When BaCaCu$_2$Si$_2$ in P-3m1 is calculated with optPBE-vdW, the density of states within about 0.4 eV of the Fermi level is 0.601 states/eV per atom.

When substitutional Ge on the In site (GeIn) (next to 1 N) in AlAs$_2$In$_3$N$_2$ in Cm (1 in 12) is calculated with r²SCAN+rVV10, the density of states within about 0.4 eV of the Fermi level is 0.103 states/eV per atom.

When ZrInSb2 in Amm2 is calculated with r²SCAN+rVV10, the density of states within about 0.4 eV of the Fermi level is 0.323 states/eV per atom.

When substitutional Re on the Au site (ReAu) (next to 10 Au and 2 Sn) in ζ′-Au$_5$Sn (1 in 20) is calculated with HSE06, the density of states within about 0.4 eV of the Fermi level is 0.313 states/eV per atom.

We ran r2SCAN on a neutral He interstitial in Mg5Zn3 in P63/mcm (32-atom cell) and found that its density of states within about 0.4 eV of the Fermi level is 0.311 states/eV per atom.

When Bi$_2$Fe$_4$O$_9$ in Pbam is calculated with PBEsol (remark: not the ground state), the density of states within about 0.4 eV of the Fermi level is 0.585 states/eV per atom, the spin polarisation near the Fermi level is -61.49 % and the largest spin moment on one atom is 3.445 μB. Measurements on Bi2Fe4O9 (Pbam) find an ordered moment of 3.73 μB (single crystal, for Fe, 15 K, single-crystal neutron diffraction).

When La2BiO2 in I4/mmm is calculated with r²SCAN-L, the density of states within about 0.4 eV of the Fermi level is 0.180 states/eV per atom.

We ran HSE06 on a neutral vacant Co site (VCo) (next to 1 Al and 7 Ga) in AlCo$_6$Ga$_5$ in Cmmm (36-atom cell) and found that its density of states within about 0.4 eV of the Fermi level is 0.223 states/eV per atom.